In the lab, ZnBaOS (Cmcm) shows a volume of 19.47 Å³/atom (240 K, diffraction).
Task: estimate the DFT-HSE06 result for ZnBaOS (Pca2<sub>1</sub>).
Answer: volume per atom 21.5 Å³/atom

Task: estimate the DFT-HSE06 result for ordered Mg<sub>0.25</sub>Zn<sub>0.75</sub>Se<sub>0.5</sub>Te<sub>0.25</sub>S<sub>0.25</sub> (Cm).
Answer: volume per atom 24.5 Å³/atom